SnGe [F-43m], (110) surface, 8.6 Å film, hydrogen-capped / r2SCAN meta-GGA / VBM depth below vacuum: 4.62 eV
TiWO5 [Pmn21], (100) surface, 3.8 Å film / r2SCAN meta-GGA / VBM depth below vacuum: 7.20 eV
Mo₂S₃Te [Cm], isolated sheet, N = 2 layers / PBE+D3(BJ) (remark: doubtful) / VBM depth below vacuum: 4.11 eV
hexagonal CdS(11-20) surface, d_slab = 4.2 Å / DFT (PBE) / VBM depth below vacuum: 6.15 eV [lab value: CdS (P63mc): ionisation energy = 7.21 eV]
Ge₄H, isolated sheet / LAK / VBM depth below vacuum: 4.53 eV
α-SeSn, isolated sheet, N = 3 layers / HSE06 hybrid DFT / VBM depth below vacuum: 4.69 eV [lab value: SeSn (orthorhombic (GeS-type, Pnma)): ionisation energy = 4.92 eV ((100) face, XPS secondary cut-off)]
pyrite-type ZnSe2 [Pa-3], (110) surface, 4.5 Å film / DFT (PBE) / VBM depth below vacuum: 5.33 eV
PbBr₂ (lead bromide) [Cmce], isolated sheet, N = 2 layers / r2SCAN meta-GGA / VBM depth below vacuum: 7.23 eV
Sc₂InN₃ (scandium indium nitride) [P-3m1], (10-10) face, d_slab = 11.2 Å / HSE06 hybrid DFT / VBM depth below vacuum: 4.00 eV
Janus PtSSe [P3m1], sheet, 3 layers / r2SCAN meta-GGA (remark: doubtful) / VBM depth below vacuum: 5.83 eV
NaI (sodium iodide), thin (110)-oriented layer, ≈11-Å-thick layer / HSE06@PBE / VBM depth below vacuum: 6.20 eV
STeZn₂(11-20) surface [R3m], d_slab = 8.1 Å / revTPSS / VBM depth below vacuum: 5.51 eV
CdZnCl₄ (cadmium zinc chloride), isolated sheet / revPBE+D3 / VBM depth below vacuum: 7.91 eV
beta-Si3N4 [P63/m], (0001) surface, 5.8 Å film / rVV10 / VBM depth below vacuum: 6.31 eV
WS₂ (tungsten sulfide) [P6₃/mmc], isolated sheet, N = 5 layers / HSE06@PBE / VBM depth below vacuum: 5.24 eV [lab value: WS2 (R3m): ionisation energy = 5.74 eV (film, 1 layer)]
GeN₂OSi(010) surface [Cc], d_slab = 11.3 Å / DFT (PBEsol) / VBM depth below vacuum: 6.64 eV
As₂BGa(11-20) surface [R3m], d_slab = 7.4 Å / DFT (PBEsol) / VBM depth below vacuum: 5.04 eV
PbSnS2 [R-3m], (10-10) surface, 5.9 Å film / DFT (PBEsol) / VBM depth below vacuum: 4.50 eV
Bi₂S₃Sb₂Te₃(010) surface [Cm], d_slab = 6.2 Å / r2SCAN meta-GGA (remark: doubtful: the cell's symmetry or starting geometry may have kept it from a lower structure) / VBM depth below vacuum: 4.98 eV
InGaS3 [R3c], (11-20) surface, 9.5 Å film / r²SCAN+D3(BJ) / VBM depth below vacuum: 6.78 eV
Pb2SSe [P3m1], (11-20) surface, 5.0 Å film / SCAN / VBM depth below vacuum: 4.65 eV
SnSeS [Imma], (110) surface, 5.3 Å film / HSE06@PBE / VBM depth below vacuum: 6.30 eV
Sc2Se3 [Pnma], (010) surface, 3.8 Å film / HSE06 hybrid DFT / VBM depth below vacuum: 6.84 eV
Al₂GeO₇Si(010) surface [Cm], d_slab = 3.9 Å / DFT-LDA / VBM depth below vacuum: 5.85 eV